Calculated properties

| compound | symmetry | system | functional | remark | calculated band gap [eV] | experimental value |
|---|---|---|---|---|---|---|
| monoclinic ReMoVSe5Te | Cm, No. 8 | - | HSE06+D3(BJ) | - | 1.09 | - |
| 3R-CuGaO2(10-10) | - | 5.1 Å film | HSE | doubtful: the gap is so narrow that the bands may be crossed or inverted | 0.12 | bulk CuGaO2 (R-3m): band gap = 2.55 eV (powder, optical absorption) |
| orthorhombic RuCrO4 | Cmmm, No. 65 | - | mBEEF | doubtful | 0.00 | - |
| rhombohedral Y4N3(11-20) | R-3m, No. 166 | 5.2 Å film | HSE | - | 0.00 | - |
| hexagonal Hf6GaSb2 | P-62m, No. 189 | - | HISS | - | 0.00 | - |
| orthorhombic SrO2 | Immm, No. 71 | - | HISS | - | 5.33 | - |
| monoclinic InHf5N4 | C2/m, No. 12 | - | r²SCAN | - | 0.00 | - |
| tetragonal NiZrGeAs(100) | P4/nmm, No. 129 | 5.6 Å film | r²SCAN+rVV10 | - | 0.00 | - |